Ga2Si2O7 (110) (C2/m) (14.5 Å film) was studied in HISS, where its IP equals 9.87 eV.
Fe substituting for Pt in BaPtGe3 (I4mm) (1 in 5) was studied in r2SCAN, where its ΔE_sub equals 2.62 eV.
Within HSE12s, LaCrF6 (001) (Fm-3m) (8.4 Å film) is found to have an EA of 2.93 eV.
Ta4MoCr (110) (P4/mmm) (8.9 Å film) was studied in r2SCAN, where its density of electronic states g(E) within roughly 0.2 eV on either side of the Fermi level equals 0.895 states/eV per atom.
A neutral Cl vacancy (site 2 of 2) in KNaSn2Cl6 (R3) (40-atom cell) was studied in MGGAC, where its calculated largest eigenvalue gap in the neighborhood of the Fermi level equals 1.807 eV and its calculated energy gap between occupied and unoccupied states equals 0.000 eV.
inverse perovskite Ba3SiO was studied in HISS, where its calculated bandgap equals 0.80 eV. As measured, it has a band gap of 0.62 eV (orthorhombic inverse perovskite, ceramic, 300 K, diffuse reflectance).
Within PBEsol, MnCo3Al2 (101) (P4/mmm) (10.7 Å film) is found to have a vacuum work function of 4.25 eV.
Cobalt-site iridium in Heusler VCo2Ga (12.5% Ir) was studied in r2SCAN (remark: doubtful: the average over energy may be far from the value at the Fermi level itself, and can even change the other way), where its density of electronic states g(E) within roughly 0.4 eV on either side of the Fermi level equals 0.380 states/eV per atom and its spin polarisation near the Fermi level equals 81.85 %.
Within r2SCAN+SOC, BaPtZn (11-20) (P6_3/mmc) (8.8 Å film) is found to have a vacuum work function of 2.82 eV.
A neutral S vacancy (3-fold site) in AuSbOS (P21) (32-atom cell) was studied in HSE06, where its calculated largest eigenvalue gap in the neighborhood of the Fermi level equals 2.124 eV and its calculated energy gap between occupied and unoccupied states equals 2.124 eV.
A 2D form of ordered WS1.5Te0.5 (P2/m) (3 layers) was studied in HSE06+D3, where its average nearest-neighbor distance equals 2.440 angstrom, its vertical height h between the lowest and highest atoms equals 16.68 angstrom and its average layer-to-layer distance equals 6.596 angstrom.
Within PBEsol, Gd substituting for Cd in zinc-blende CdTe (F-43m) (1 in 16) (remark: doubtful) is found to have a ΔE_sub of -0.89 eV.
Hf2ZrSiC4 (P3m1) was studied in PBEsol, where its elastic-constant Debye temperature T_D equals 357.0 K.
Within SevenNet-l3i5 (machine-learned potential), tantalum-site niobium (site 1 of 2) in beta-bismuth orthotantalate (1 in 4) is found to have a ΔE_sub of 1.16 eV.
A neutral carbon vacancy defect (site 4 of 4) in HfTi5C3 (C2/m) (36-atom cell, from the pure elements) was studied in SevenNet-0 (machine-learned potential), where its formation enthalpy equals 2.33 eV.
Within PBEsol, Mo2Rh3Co3 (P-6m2) is found to have a density of electronic states g(E) within roughly 0.4 eV on either side of the Fermi level of 0.836 states/eV per atom, a spin polarisation near the Fermi level of -0.87 % and a largest atomic spin magnetic moment of 0.579 μ_B.
Within PBEsol, Hg2Zn3S4Se (I-4m2) is found to have an effective mass of electrons of 0.08 m_0.
A neutral phosphorus vacancy defect in ordered AlP0.5As0.25Sb0.25 (Amm2) (48-atom cell) was studied in HSE06 (remark: doubtful), where its net μ_spin per cell equals 1 μ_B.
Within PET-OMat-S (machine-learned potential), MnCrAl2B2 (C2/m) is found to have a formation energy from the elements of -0.39 eV per atom.
Within r2SCAN50, neutral hydrogen in an interstitial position in RaSr2F6 (I4/mmm) (36-atom cell) is found to have a calculated largest eigenvalue gap in the neighborhood of the Fermi level of 8.258 eV, a calculated energy gap between occupied and unoccupied states of 8.258 eV, a net μ_spin per cell of 1 μ_B and a largest atomic spin magnetic moment of 0.864 μ_B.
Within MACE-MPA-0 (machine-learned potential), MgZn3STe3 (Pm) is found to have a shear modulus (VRH average) of 18.79 GPa, a VRH Young's modulus of 49.32 GPa, a ν_H of 0.312, a polycrystalline longitudinal elastic wave velocity v_l of 3.846 km s⁻¹, a transverse sound velocity v_t of the polycrystalline aggregate of 2.010 km s⁻¹ and an elastic-constant Debye temperature T_D of 219.5 K.
The (001) surface of NbRuP (Pnma) (7.1 Å film) was studied in r2SCAN+D3(BJ)-ATM, where its calculated bandgap equals 0.00 eV.
RhPt2Ni5 (I4/mmm) was studied in r2SCAN+rVV10, where its density of electronic states g(E) within roughly 0.4 eV on either side of the Fermi level equals 1.116 states/eV per atom, its spin polarisation near the Fermi level equals -56.02 % and its largest atomic spin magnetic moment equals 0.971 μ_B.
Within HSE06, indium-site magnesium (site 2 of 2) in ordered Sc0.25In0.5Ga0.25N (R3m) (1 in 8) (remark: doubtful: a missing or small moment may come from starting with too little spin, or none) is found to have a calculated largest eigenvalue gap in the neighborhood of the Fermi level of 2.386 eV and a calculated energy gap between occupied and unoccupied states of 0.000 eV.
Within PBEsol, Sr3Al2Sn2 (100) (Immm) (8.9 Å film) is found to have a density of electronic states g(E) within roughly 0.2 eV on either side of the Fermi level of 0.776 states/eV per atom.
Within r2SCAN, Ga substituting for Ge (site 1 of 8) in TaNb2MoGe8 (Pm) (1 in 16) is found to have a lattice constant a of 6.469 angstrom, a unit cell dimension b of 3.471 angstrom, a length of lattice vector c of 8.907 angstrom, an average distance from the impurity site to the 7 nearest atoms of 2.758 angstrom and a change in cell volume per atom of 0.200 %.
Zr2TiPdNi3P4 (Pm) was studied in HSE06, where its calculated bandgap equals 0.00 eV.
Within r2SCAN, calcium-site sodium in CaRh2Ge2 (I4/mmm) (1 in 5) is found to have a density of electronic states g(E) within roughly 0.4 eV on either side of the Fermi level of 0.320 states/eV per atom.
A neutral Cu interstitial in CsBeBr3 (R3m) (35-atom cell) was studied in RS-DDH, where its calculated largest eigenvalue gap in the neighborhood of the Fermi level equals 2.924 eV, its calculated energy gap between occupied and unoccupied states equals 2.845 eV, its net μ_spin per cell equals 1 μ_B and its largest atomic spin magnetic moment equals 0.173 μ_B.
Within r2SCAN, a neutral antimony vacancy defect (8-fold site) in KMg4Sb3 (P4/mmm) (32-atom cell, from the pure elements) (remark: doubtful) is found to have a formation enthalpy of 3.40 eV.
Ca5Pd2 (P-1) was studied in HSE06, where its density of electronic states g(E) within roughly 0.4 eV on either side of the Fermi level equals 0.495 states/eV per atom.
Within HSE06, a neutral lithium vacancy defect (site 1 of 2) in dilithium peroxide (LiO) (P-6m2) (48-atom cell) (remark: doubtful: a missing or small moment may come from starting with too little spin, or none) is found to have a calculated largest eigenvalue gap in the neighborhood of the Fermi level of 3.901 eV and a calculated energy gap between occupied and unoccupied states of 0.000 eV. Measurements on undoped LiO (P63/mmc) find an optical gap of 3.0 eV (powder, 295 K, UV/Vis diffuse reflectance).